Calculated properties

We ran GGA-PBEsol on KLaFeTaO6 (P4mm, #99) (remark: not the ground state) and found that its density is 6.929 g/cm³, its mean distance to the nearest neighbour is 2.086 Å, its lattice constant a is 3.916 Å, its lattice constant c is 7.984 Å and its mean distance from the Fe site to its 6 nearest neighbours is 1.985 Å.
We ran PET-MAD-S 1.6 (machine-learned potential) on Cd2As3I (C2/c, #15) and found that its volume is 27.2 Å³ per atom. Measurements on it find a volume of 26.35 Å³/atom (diffraction).
We ran GGA-PBEsol on Hf5ZrN6 (P4/mmm, #123) and found that its density of states within about 0.4 eV of the Fermi level is 0.298 states/eV per atom.
When W2Ru3 (R-3m) is calculated with PET-OMat-S (machine-learned potential), the elastic constant C44 is 98.55 GPa.
When a two-dimensional (2D) nanosheet of cadmium(II) iodide is calculated with PBE+D3, the electron affinity is 3.96 eV.
When thallium bismuth sulfide (R-3m, #166) is calculated with GGA-PBEsol (remark: without LO-TO splitting), the highest zone-center phonon frequency is 236 cm⁻¹.
We ran WC on MgHgZn2S4 (P3m1, #156) (P3m1 order with 10% unlike pairs) (remark: doubtful: it includes the strain energy of another functional's geometry) and found that its formation energy is -0.79 eV per atom.
When ordered Na0.5Li2.5Sb (P3m1, #156) is calculated with LDA, the volume is 20.0 Å³ per atom.
We ran GGA-PBEsol on moissanite-6H (silicon carbide) (started as P63mc (form 2)) and found that its energy relative to the R3m structure is -0.09 meV/atom.
When CoNi3Si8 (R-3m, #166) is calculated with LDA, the density of states within about 0.4 eV of the Fermi level is 0.229 states/eV per atom.
When WSiC2 (Pmn21, #31) (+2.25% biaxial strain in the (010) plane) is calculated with GGA-PBEsol, the longest distance from C to its first shell of neighbours is 2.107 Å and the strain normal to the (010) plane is -1.978 %.
We ran CHGNet 0.3.0 (machine-learned potential) on BaMnWSiO6 (F-43m, #216) and found that its lowest optical phonon at the zone centre (negative if imaginary) is -325.5 cm⁻¹.